DFT results

CdPbSSe (space group R3m) was studied in revPBE, where its mean electron effective mass equals 0.22 m_e. rhombohedral potassium niobium oxide (space group R3m, rhombohedral) was studied in DFT-LDA, where its volume equals 12.4 Å³/atom. As measured, KNbO3 (P4mm) has a volume of 12.98 Å³/atom (diffraction). Within GGA-PBE, δ′-niobium mononitride (space group P6₃/mmc, hexagonal) (remark: doubtful: it includes the strain energy of another functional's geometry) is found to have a formation energy of -1.11 eV/atom. As measured, NbN (phase not stated) has a formation enthalpy of -236.4 kJ/mol (298.15 K). rutile germanium oxide (space group P4₂/mnm, tetragonal) (at 6 GPa) was studied in PBE+SOC, where its mean electron effective mass equals 0.25 m_e. Within HSE06@PBE, AuNaTe₄ (space group P2/c, monoclinic) is found to have a calculated smallest direct gap of 1.352 eV. delta-tungsten mononitride was studied in GGA-PBE, where its density equals 15.83 g/cm³, its mean distance to the nearest neighbour equals 2.205 Å, its lattice constant a equals 2.869 Å, its lattice constant c equals 2.911 Å and its mean distance from the W site to its 6 nearest neighbours equals 2.205 Å. Experimentally, WN (P-6m2) has a density of 15940 kg/m³ (hexagonal) and a = 2.9 Å (hP2). cubic thallous bromide (space group Pm3̄m, cubic) was studied in HSE06 hybrid DFT, where its calculated smallest direct gap equals 2.736 eV. In experiments on it, the smallest direct gap is 3.05 eV (optical). Within GGA-PBEsol, ScAlO3 (space group R32) (at 8 GPa) (remark: doubtful) is found to have a mean electron effective mass of 1.80 m_e. Within MACE-MPA-0 (machine-learned potential), Cu₂MgO₄Si (space group P3̄m1, trigonal) (remark: without LO-TO splitting) is found to have a highest zone-center phonon frequency of 732 cm-1. Within CHGNet 0.3.0 (machine-learned potential), Al₄Co₃Ni (space group R3, rhombohedral) (-1% uniaxial strain along [11-20]) is found to have a volume of 12.1 Å³/atom. BaFe₂Te₃ (space group Cmcm, orthorhombic) was studied in PET-OMat-S (machine-learned potential), where its shear modulus (Hill average) equals 10.14 GPa, its Young's modulus (Hill average) equals 27.00 GPa, its Poisson's ratio (Hill average) equals 0.331, its longitudinal speed of sound in a polycrystal equals 2.612 km/s, its transverse speed of sound in a polycrystal equals 1.312 km/s and its elastic Debye temperature equals 141.5 K. Within GGA-PBE, GeSi4C5 (space group Cm) (-1.5% uniaxial strain along [010]) is found to have a longest distance from Si to its first shell of neighbours of 1.906 Å and a mean transverse strain of 0.220 %. GeSn₂Te₃ (space group P3̄m1, trigonal) was studied in HSE06 hybrid DFT, where its calculated smallest direct gap equals 0.378 eV. C₁₂LiMg (space group P6/mmm, hexagonal) was studied in GGA-PBEsol (remark: doubtful: it includes the strain energy of another functional's geometry), where its formation energy equals 0.18 eV/atom. InW₃ (space group Fm3̄m, cubic) was studied in PET-MAD-S 1.6 (machine-learned potential), where its bulk modulus equals 244 GPa. BaPbSn2O6 (space group P4/mmm) (+1.6% biaxial strain in the (001) plane) was studied in GGA-PBE, where its volume equals 14.7 Å³/atom.